First-principles data

When the Ni-Sn compound NiSn (P6<sub>3</sub>/mmc, no. 194) (spin-orbit: if heavy) is calculated with Eliashberg theory (on r2SCAN's linear response, with PBEsol's spin-orbit correction), the superconducting critical temperature T<sub>c</sub> (isotropic Migdal–Eliashberg, r2SCAN, with any spin–orbit coupling correction) is 0.0 K, the T<sub>c</sub> (anisotropic Eliashberg, r2SCAN, any SOC correction included) is 0.0 K, the r2SCAN e-ph coupling parameter λ (incl. SOC correction, if any) is 0.28, the r2SCAN logarithmically averaged phonon energy ħω_log, with the spin-orbit coupling correction if any is 14.2 meV, the electronic heat capacity coefficient calculated with r2SCAN, after any correction for spin-orbit interaction is 2.88 mJ/(mol K²) and the λ<sub>ep</sub>⟨(ħω)²⟩ is 80 meV².
We ran r2SCAN on half-Heusler LuNiSb (F-43m) and found that its atomic volume is 20.1 Å³ per atom. In the lab, it shows a volume of 20.04 Å³/atom (diffraction).
We ran r2SCAN+rVV10 on tin sulfide (SnS) (P2<sub>1</sub>3, no. 198) (temperature: 300) and found that its lattice contribution to the c-axis thermal conductivity at 300 K from Boltzmann transport theory at the r2SCAN level is 0.99 W/(m K). As measured, SnS (Pnma) has a thermal conductivity of 1.23 W/(m K) (polycrystal, 295 K, less the electrons' part, laser flash).
We ran r2SCAN with the gap of HSE06, with independent particles on tantalum vanadium iridium silicide (TaVIr<sub>2</sub>Si<sub>2</sub>) (P-4m2, no. 115) and found that its 365 nm k value of the film is 2.60 and its thin-film refractive index (n) at λ = 365 nm is 3.71.